Computed values

In (Im-3m) / DFT (PBE) / VRH Young's modulus: 8.44 GPa / Voigt-Reuss-Hill Poisson ratio ν_VRH: 0.457 [experimental value: In (I4/mmm): Poisson's ratio = 0.441 (polycrystal, 298 K); In (face-centred tetragonal, I4/mmm): Young's modulus = 10.8 GPa]
NiNaF3 (Pm-3m), on the lattice of NiHgF3 / DFT (PBEsol) (remark: doubtful) / VRH Young's modulus: 70.70 GPa / elastic modulus C11: 106.8 GPa / largest local spin magnetic moment μ_spin: 0.000 Bohr magnetons / Voigt-Reuss-Hill Poisson ratio ν_VRH: 0.309 / polycrystalline longitudinal sound velocity: 5.218 km s⁻¹ / transverse wave speed c_T in a polycrystalline solid: 2.740 km s⁻¹ [experimental value: unstrained NiNaF3 (orthorhombic, Pnma): ordered moment = 2 μB (for Ni, 4.2 K)]
rhombohedral BaPbOS (R3m) / DFT (PBE) (remark: doubtful: the cell is unstable against strain in DFT) / VRH Young's modulus: 35.53 GPa / Voigt-Reuss-Hill Poisson ratio ν_VRH: 0.378 / polycrystalline longitudinal sound velocity: 3.201 km s⁻¹ / transverse wave speed c_T in a polycrystalline solid: 1.419 km s⁻¹ / θ_D^el: 162.1 K
Sc (Im-3m) / DFT (PBE) / VRH Young's modulus: 32.09 GPa / Voigt-Reuss-Hill Poisson ratio ν_VRH: 0.399 [experimental value: Sc (P63/mmc): Poisson's ratio = 0.279 (polycrystal, 295 K); Sc (hexagonal, P63/mmc): Young's modulus = 74.4 GPa]
ZnSnO2 (P4mm) / PBE+D3(BJ) (remark: doubtful: the cell is unstable against strain in DFT) / VRH Young's modulus: 34.57 GPa / Voigt-Reuss-Hill Poisson ratio ν_VRH: 0.380
rhombohedral YAlO3 (R-3c) / DFT (PBEsol) (remark: doubtful: the cell is unstable against strain in DFT) / VRH Young's modulus: 296.6 GPa / Voigt-Reuss-Hill Poisson ratio ν_VRH: 0.254 / polycrystalline longitudinal sound velocity: 8.170 km s⁻¹ / transverse wave speed c_T in a polycrystalline solid: 4.689 km s⁻¹ / θ_D^el: 716.9 K [experimental value: YAlO3 (Pnma): longitudinal speed of sound = 8.13 km/s (at room temperature, from the elastic moduli and density); YAlO3 (perovskite structure, Pnma): transverse speed of sound = 4.57 km/s (polycrystal)]
antifluorite Rh2P, using the Rh2As cell parameters / r2SCAN meta-GGA (remark: doubtful) / VRH Young's modulus: 152.8 GPa